Simulation summary

When VGaO4 (space group No. 12) is calculated with DFT-r2SCAN, the volume is 11.4 A^3/atom. We ran EAM (force field) on CoMg4 (space group No. 72) (remark: doubtful: it relaxed to a cell whose proportions differ from the given one's by over 8%) and found that its volume is 20.9 A^3/atom. When Zn2HgSnS4 (space group No. 121) is calculated with DFT-r2SCAN, the volume is 24.1 A^3/atom. When InHg2AuS4 (space group No. 8) is calculated with AM05, the volume is 25.1 A^3/atom. We ran rVV10 on C30H15IN9 (space group No. 1) (4 GPa) and found that its volume is 9.9 A^3/atom. In experiments on C30H15IN9 (P1) at ambient pressure, the volume is 12.48 Å³/atom (293 K, diffraction). We ran HSE06+D3 on Al4Ga4Te3SeS4 (space group No. 156) (-1.5% axial strain in the [11-20] direction) and found that its volume is 25.7 A^3/atom. When Ti5Sc3C8 (space group No. 166) is calculated with DFT-PBEsol, the volume is 10.7 A^3/atom. When Co2N (space group No. 162) is calculated with DFT-PBEsol, the volume is 8.7 A^3/atom. As measured, Co2N (Pnnm) has a volume of 9.52 Å³/atom (diffraction). We ran mBEEF on D022 Al3Ta (space group No. 139) and found that its volume is 15.4 A^3/atom. In experiments on Al3Ta (I4/mmm), the volume is 15.75 Å³/atom (293 K, diffraction). When C6H2F4 (space group P21/c) (at 8 GPa) is calculated with vdW-DF3-opt2, the volume is 8.4 A^3/atom. In the lab, C6H2F4 (P21/c) at ambient pressure shows a volume of 11.81 Å³/atom (173 K, diffraction). We ran PET-OMAD-S+D3(BJ) (machine-learned potential) on GaIn5Sb6 (space group No. 156) (2 GPa) and found that its volume is 31.1 A^3/atom. When BiMoN3 (space group Ama2) (+1% uniaxial strain along [100]) is calculated with DFT-r2SCAN, the volume is 15.7 A^3/atom. We ran DFT-HSE06 on Re3Ir (space group No. 221) and found that its volume is 14.2 A^3/atom. We ran DFT-PBEsol on HgCdS2 (space group No. 4) and found that its volume is 25.0 A^3/atom. When C15 Cr2Nb (space group No. 227) (1.5 GPa) is calculated with PET-OMAD-S (machine-learned potential), the volume is 13.4 A^3/atom. Measurements on Cr2Nb (Fd-3m) at ambient pressure find a volume of 14.13 Å³/atom (diffraction). When Sn2In2Ag5 (space group No. 164) (0.5 GPa) is calculated with DFT-r2SCAN, the volume is 21.1 A^3/atom.